Simulation summary

YAu₄Si₂ in Cmmm; GGA-PBEsol; bulk resistivity at room temperature: 17.7 micro-ohm cm
SrLaO2 in P4/nmm; GGA-PBEsol; bulk resistivity at room temperature: 31.8 micro-ohm cm
rock salt scandium monosulfide; r²SCAN; bulk resistivity at room temperature: 33.0 micro-ohm cm [measured: resistivity = 20 μΩ cm (300 K)]
ThAu₂ in P6/mmm; GGA-PBEsol; bulk resistivity at room temperature: 18.5 micro-ohm cm
LaY in P63/mmc; GGA-PBEsol; bulk resistivity at room temperature: 68.8 micro-ohm cm
NiAs-type niobium monosulfide in P6₃/mmc; GGA-PBEsol; bulk resistivity at room temperature: 34.5 micro-ohm cm
CoNiBe₂ in Fm3̄m; r²SCAN; bulk resistivity at room temperature: 3.4 micro-ohm cm
Ti₂InC MAX phase; r²SCAN; bulk resistivity at room temperature: 11.9 micro-ohm cm [measured: resistivity = 20 μΩ cm (300 K)]
La₃GaN in R3̄c; GGA-PBEsol; bulk resistivity at room temperature: 56.9 micro-ohm cm
SrPd2As2 in I4/mmm; GGA-PBEsol; bulk resistivity at room temperature: 28.4 micro-ohm cm [measured: resistivity = 20 μΩ cm (in the basal plane, 300 K, four-probe ac)]